Calculated properties

PBEsol run on Cl2FeH4O2 (C2/m), -1.5% uniaxial strain along [001] finished: magnetic moment = 0.44 μB per atom; vs expt.: unstrained Cl2FeH4O2 (C2/m): saturation moment per atom = 0.4722 μB (in a saturating field, 4 K, static-field magnetization)
HSE06 run on CaO4V2 (Cmcm) (remark: not the ground state; doubtful) finished: computed smallest direct gap = 0.402 eV; vs expt.: CaO4V2 (calcium ferrite type, Pnma): optical gap = 0.07 eV (polycrystal, optical conductivity)
r2SCAN run on AgAu3In3Sn2 (C222_1) finished: density of states within about 0.4 eV of the Fermi level = 0.350 states/eV per atom
TPSS run on TaTiW2 (Pm-3m) finished: density of states within about 0.4 eV of the Fermi level = 1.177 states/eV per atom
r2SCAN run on Cu3In2Pd3SbSn (Pm) finished: lattice constant a = 5.417 Å, lattice constant b = 4.373 Å, lattice constant c = 7.567 Å, density = 9.079 g/cm³, mean distance to the nearest neighbour = 2.604 Å, β of the conventional cell = 90.38 °
SOGGA run on Ag2SiSrTe4 (I222) finished: volume = 28.6 Å³ per atom
HSE06 run on RbSe2Ti (C2/c) finished: largest spin moment on one atom = 0.898 μB
N12 run on Cd2CoHgTe4 (Pmm2) finished: largest spin moment on one atom = 1.955 μB
r2SCAN+rVV10 run on Mg2V2O7 (P-1), -0.5% uniaxial strain along [010] (remark: doubtful) finished: hole mass (harmonic mean over directions) = 2.485 m_e
PBEsol run on Nb12Ta2Ti (I4/m) finished: volume = 17.4 Å³ per atom
LDA run on ScTiHfN (P-3m1) finished: computed band gap = 0.00 eV
MACE-MPA-0 (machine-learned potential) run on C2PbSnTi4 (P2/m) finished: volume = 15.6 Å³ per atom